Ca4Fe9O17 (C2) was studied in r2SCAN (remark: the magnetic order is undecided), where its maximum local moment m_max equals 3.83 μB, its magnetisation μ_0M equals 0.47 T, its unsigned degree of spin polarisation at E_F equals 100 % and its energy of the lowest non-ferromagnetic order relative to the ferromagnetic state equals -149 meV per magnetic atom.
P4 V6 Zr1 (P6̄m2) was studied in r2SCAN, where its total magnetic moment per atom equals 0.21 μB per atom.
B1 Li1 O4 Si1 (I4̄) (compare: elements) was studied in RPBE, where its V_RPBE equals 10.02 Å³ per atom and its ΔE_f (RPBE) equals -2.412 eV atom⁻¹. As measured, it has a volume of 9.29 Å³/atom (diffraction).
anti-Ruddlesden-Popper Sr4P2O (I4/mmm) was studied in r2SCAN, where its V/N equals 26.4 Å³ per atom.
Within r2SCAN, Mn1 O20 Ru4 Sr10 (I4/m) is found to have a bulk elastic modulus of 138 GPa.
Within r2SCAN+U, Mn1 O5 V2 (Cmcm) is found to have a modulus of rigidity (G) of 30 GPa and a modulus of elasticity of 83 GPa.
Within r2SCAN, the (10-10) surface of V2RuN (P63/mmc) is found to have an E_surf of 2.28 J/m².
Within r2SCAN, Al9 Fe3 Y1 (C2/m) is found to have a maximum local moment m_max of 2.05 μB, a magnetisation μ_0M of 0.28 T, an unsigned degree of spin polarisation at E_F of 21 % and an energy of the lowest non-ferromagnetic order relative to the ferromagnetic state of 27 meV per magnetic atom.
half-Heusler YNiBi was studied in the relaxation of a second structure type (r2SCAN), where its DFT band gap in the ZrBeSi-type structure equals 0.00 eV.
Within HSE06, Ni4TiGeO8 (F-43m) is found to have a maximum local moment m_max of 1.71 μB, a magnetisation μ_0M of 0.00 T and an energy of the lowest non-ferromagnetic order relative to the ferromagnetic state of -1 meV per magnetic atom.
rock-salt sodium fluoride was studied in r2SCAN+rVV10, where its heat of formation equals -2.98 eV atom⁻¹. In the lab, it shows a formation enthalpy of -574 kJ/mol, or -2.97 eV/atom (298 K).
Within HSE06, chromium tantalate (I4₁md) is found to have a computed minimum direct energy gap of 4.04 eV. As measured, CrTaO4 (alloy, P42/mnm) has a band gap of 2.82 eV (UV-vis diffuse reflectance).
Within r2SCAN+rVV10, Ag1 Se8 Sn4 (R3̄m) is found to have a V/N of 26.1 Å³ per atom.
O4 Pb1 Zr1 (I4₁/a) was studied in PBEsol, where its V/N equals 12.1 Å³ per atom.
In2TiO5 (Pnma) was studied in r2SCAN, where its V/N equals 11.9 Å³ per atom.
Within r2SCAN, SrCa3O4 (R-3m) is found to have a heat of formation of -3.14 eV atom⁻¹.